## Nb₂Cr₃Co [#166]
PBEsol results
B0: 246 GPa

## 10H-ZnS [P63mc]
r2SCAN results
V/N: 19.6 Å3/atom
measured: volume 19.76 Å³/atom (10-layer polytype, diffraction)

## CdSb₂ [#98], biaxially strained by +0.75% in the (110) plane
r2SCAN results
remark: without LO-TO splitting
highest-frequency Γ mode without LO–TO splitting: 176 cm-1

## tribarium silicate [#215]
HSE06 results
calculated energy gap: 4.43 eV

## ZrMn₂O₆ [#162]
PBEsol+U results
remark: not the ground state
maximum site-projected spin moment: 3.014 Bohr magnetons

## Al₅N₂As₃ [#119]
r2SCAN+D3(BJ)-ATM results
ε(0): 12.1

## yttrium fluoroselenide [#186]
rMGGAC results
hole conductivity effective mass (directional harmonic mean): 1.790 m₀

## Sn2SSeTe2 [P3m1], +2% biaxial strain in the (0001) plane, other dimensions held
LDA results
D(E) averaged from about 0.2 eV below to about 0.2 eV above EF: 0.322 states/eV per atom

## Ag₂AlSn [#123]
PBEsol results
remark: doubtful
Fermi velocity averaged over the Fermi surface: 10.88 10⁵ m/s

## zinc molybdate [#88]
PBEsol+U results
V/N: 10.7 Å3/atom
measured: ZnMoO4 (P-1): volume 14.27 Å³/atom (diffraction)

## Sc₃Co₆AlIn₂ [#12]
LDA results
remark: doubtful: it includes the strain energy of another functional's geometry
E_form: -0.31 eV per atom

## Ag₂PdPt₅ [#38]
r2SCAN results
B0: 204 GPa